Simulation summary

Q: What does WC give for trigonal ordered ZnSe0.5Te0.5 (P3m1) (remark: doubtful: it includes the strain energy of another functional's geometry)?
A: The ΔHf is -0.5 eV/atom.

Q: What does r²SCAN+D3(BJ) give for monoclinic ordered Al0.5In0.5B3N2P2 (Pm)?
A: The cell volume per atom is 13 A^3/atom.

Task: estimate the PET-OMat-S (machine-learned potential) result for orthorhombic ordered Ta0.5Nb0.5N(010) surface (Imm2) (d_slab = 7.2 Å).
Answer: surface energy 2.9 J m-2

Q: What does DFT (PBEsol) give for rock-salt BaO(001) surface (d_slab = 8.4 Å)?
A: The nearest-neighbor distance averaged over all atoms is 2.684 Å, the slab thickness between the outermost nuclei is 5.461 Å and the minimum atomic pair distance r_min is 2.637 Å.

Task: estimate the DFT-LDA result for marcasite-type OsP2(010) surface (d_slab = 14.7 Å).
Answer: computed lowest direct band-gap energy E_dir 0.608 eV

Task: estimate the optB88-vdW result for a neutral As-site vacancy (V_As) (next to 1 Al and 3 In) in monoclinic AlIn2PAs2 (Cm) (36-atom supercell, elemental reference states) (remark: doubtful: it includes the strain energy of another functional's geometry).
Answer: ΔEf 2.5 eV

Q: What does DFT-LDA give for a sheet of Ga3SeS2?
A: The mixing energy relative to isostructural GaSe and GaS sheets is 2.756 meV per atom.

Task: estimate the SevenNet-l3i5 (machine-learned potential) result for orthorhombic ordered Ge0.5Si0.5O2(100) surface (Pmn2_1) (d_slab = 5.6 Å).
Answer: surface energy 0.7 J m-2

Q: What does MACE-MPA-0+D3(BJ) (machine-learned potential) give for trigonal ordered Si0.25Ge0.75O2 (P3m1)?
A: The ΔHf is -2.0 eV/atom.

Q: What does DFT (PBE) give for monoclinic ordered CdS0.25Se0.75 (Cm)?
A: The unit cell dimension a is 16.04 Å, the unit cell dimension b is 4.342 Å, the c is 7.517 Å, the ρ is 5.162 g cm⁻³, the nearest-neighbor distance averaged over all atoms is 2.631 Å and the lattice parameter β (conventional cell) is 118.0 °.

Measurements on Si3N4 (Fd-3m) find a band gap of 4.85 eV (powder, soft X-ray emission and absorption).
Task: estimate the WC result for β-Si3N4.
Answer: computed E_gap 4.1 eV

Q: What does PBE+D3 give for trigonal ordered In0.5Ga0.5P(11-20) surface (P3m1) (d_slab = 8.0 Å)?
A: The ionization potential (IP) is 5.4 eV.

Q: What does r2SCAN meta-GGA give for a sheet of AlCl3 (+1% in-plane biaxial strain)?
A: The ionization potential (IP) is 8.3 eV.

When Ag (Fm-3m) is measured, the mean surface energy is 1.13 J/m².
Task: estimate the DFT (PBE) result for the (111) surface of Ag (Fm-3m) (7.0 Å film) (remark: doubtful: it includes the strain energy of another functional's geometry).
Answer: surface energy 0.7 J m-2

Task: estimate the MACE-MPA-0 (machine-learned potential) result for monoclinic CoGe(100) surface (C2/m) (d_slab = 17.4 Å).
Answer: surface energy 1.7 J m-2

Q: What does DFT (PBEsol) give for the (110) surface of TiAuCu2 (P4/mmm) (4.5 Å film)?
A: The computed E_gap is 0.0 eV.